Computed values

caesium orthovanadate (Imm2) / PET-OMat-S (machine-learned potential) / lowest optical phonon at the zone centre (negative if imaginary) 20.87 cm⁻¹
HfPtPdCu (I-4m2) / HSE06 / lowest optical phonon at the zone centre (negative if imaginary) 123.2 cm⁻¹
Zn2GeTe4 (I-42m), -1.5% uniaxial strain along [100] / HSE06 / lowest optical phonon at the zone centre (negative if imaginary) 55.34 cm⁻¹
α-lithium boronitride, at 15 GPa / SOGGA / lowest optical phonon at the zone centre (negative if imaginary) 101.0 cm⁻¹
Sc2Co3Ga (R-3m) / LDA / lowest optical phonon at the zone centre (negative if imaginary) 104.4 cm⁻¹
VSe (P63/mmc), -2% uniaxial strain along [0001] / HSE06 (remark: not the ground state) / lowest optical phonon at the zone centre (negative if imaginary) 159.9 cm⁻¹
MgZn2Se3 (P-4m2) / PET-OMAD-S (machine-learned potential) / lowest optical phonon at the zone centre (negative if imaginary) 40.03 cm⁻¹ / mean lattice thermal conductivity at 300 K 10.57 W/(m K) / lattice thermal conductivity across the c axis at 300 K 11.66 W/(m K) / lattice thermal conductivity along the c axis at 300 K 8.392 W/(m K) / mean lattice thermal conductivity at 300 K with a single isotope of each element 11.00 W/(m K); vs expt.: MgZn2Se3 (alloy, P63mc): thermal conductivity = 2.287 W/(m K) (295 K, photopyroelectric calorimetry)
mercury(II) selenide (P3_221) / r2SCAN / lowest optical phonon at the zone centre (negative if imaginary) 29.82 cm⁻¹
molybdenum mononitride (P6_3/mmc), +1% uniaxial strain along [0001], other dimensions held / r2SCAN / lowest optical phonon at the zone centre (negative if imaginary) 109.3 cm⁻¹
V4GaSiN2 (P-6m2) / PBEsol / lowest optical phonon at the zone centre (negative if imaginary) 110.1 cm⁻¹ / resistivity from phonons at 300 K (in the basal plane) 32.66 μΩ cm / resistivity from phonons at 300 K (along c) 165.9 μΩ cm / electron-phonon coupling constant λ 0.788 / electrons' mean free path at 300 K 2.034 nm
Pb2ZnSe3 (Cc), on the lattice of Cd2ZnSe3 / PBEsol / lowest optical phonon at the zone centre (negative if imaginary) 28.49 cm⁻¹
wurtzite gallium mononitride, +6.75% shear strain between [1-100] and [11-20] / PBEsol+D4 / lowest optical phonon at the zone centre (negative if imaginary) 131.8 cm⁻¹
ZrNbMo (P3m1) / PBEsol / lowest optical phonon at the zone centre (negative if imaginary) 142.6 cm⁻¹ / resistivity from phonons at 300 K (in the basal plane) 26.64 μΩ cm / resistivity from phonons at 300 K (along c) 21.80 μΩ cm / electron-phonon coupling constant λ 0.980 / electrons' mean free path at 300 K 3.206 nm
TiNb2N (P4/nmm) / PBEsol / lowest optical phonon at the zone centre (negative if imaginary) 82.59 cm⁻¹
Zr2MoPt (Fm-3m) / PBEsol / lowest optical phonon at the zone centre (negative if imaginary) 146.6 cm⁻¹ / electron-phonon coupling constant λ 0.174 / electrons' mean free path at 300 K 15.29 nm
AlIn3P2AsSb (P1), +2% uniaxial strain along [010], other dimensions held / PBEsol / lowest optical phonon at the zone centre (negative if imaginary) 56.24 cm⁻¹
SrScS2Cl (C2/m) / r2SCAN / lowest optical phonon at the zone centre (negative if imaginary) -46.37 cm⁻¹ / mean electronic relative permittivity 4.362 / long-wavelength refractive index (mean over directions) 2.088
TiRhAl2 (I4/mmm), at 4.5 GPa / r2SCAN / lowest optical phonon at the zone centre (negative if imaginary) 154.0 cm⁻¹
Pb2BiNbO6 (C2/m) / MACE-MPA-0 (machine-learned potential) / lowest optical phonon at the zone centre (negative if imaginary) -45.17 cm⁻¹
InB3N4 (P-4m2) / PET-OMat-S (machine-learned potential) / lowest optical phonon at the zone centre (negative if imaginary) 150.2 cm⁻¹
TaCuGeSi (P4/nmm) / HSE06 / lowest optical phonon at the zone centre (negative if imaginary) 86.09 cm⁻¹
Ge4PbC3 (P3m1) / PBEsol / lowest optical phonon at the zone centre (negative if imaginary) 50.47 cm⁻¹
Zn5SnSi (P4/mmm) / PBEsol / lowest optical phonon at the zone centre (negative if imaginary) 20.75 cm⁻¹
Sc2NbZn (P4/mmm), -1.2% biaxial strain in the (100) plane / r2SCAN / lowest optical phonon at the zone centre (negative if imaginary) 128.0 cm⁻¹
Li2GeMoN4 (I-4), +1% biaxial strain in the (001) plane / HSE06 / lowest optical phonon at the zone centre (negative if imaginary) 249.9 cm⁻¹
CuPt-ordered GaAlAs2 / PBEsol / lowest optical phonon at the zone centre (negative if imaginary) 63.08 cm⁻¹ / mean lattice thermal conductivity at 300 K 34.96 W/(m K) / lattice thermal conductivity across the c axis at 300 K 36.38 W/(m K) / lattice thermal conductivity along the c axis at 300 K 32.10 W/(m K) / mean lattice thermal conductivity at 300 K with a single isotope of each element 35.41 W/(m K); vs expt.: Al0.5Ga0.5As (alloy, F-43m): thermal conductivity = 11 W/(m K) (alloy)
Cs2YLuS4 (P-3m1), on the lattice of Cs2LaLuS4 / r2SCAN+D3(BJ)-ATM / lowest optical phonon at the zone centre (negative if imaginary) 36.21 cm⁻¹ / mean electronic relative permittivity 4.518 / long-wavelength refractive index (mean over directions) 2.126 / birefringence (extraordinary less ordinary index) -0.136
Sn3Ge2Pb (I-4m2) / r2SCAN / lowest optical phonon at the zone centre (negative if imaginary) 31.64 cm⁻¹
KNa2BiBr6 (R3), +0.8% biaxial strain in the (0001) plane / HISS / lowest optical phonon at the zone centre (negative if imaginary) 43.73 cm⁻¹
Ba2Te2SeS (P1), -2.4% biaxial strain in the (001) plane / HSE06 / lowest optical phonon at the zone centre (negative if imaginary) 32.45 cm⁻¹
YGaAs2 (P-4m2) / AM05 / lowest optical phonon at the zone centre (negative if imaginary) 44.27 cm⁻¹
GdIr2Ga2 (I4/mmm) / PET-OMat-S (machine-learned potential) / lowest optical phonon at the zone centre (negative if imaginary) 66.83 cm⁻¹